Simulation summary

With WC, we obtain for KLiZnTe2 (I-4m2) a B0 of 24 GPa.

Calculations on NiAs-type ZrTe (P63/mmc) with DFT (LDA) yield a mean atomic volume of 22.5 Å3/atom. In the lab, it shows a volume of 22.49 Å³/atom (diffraction).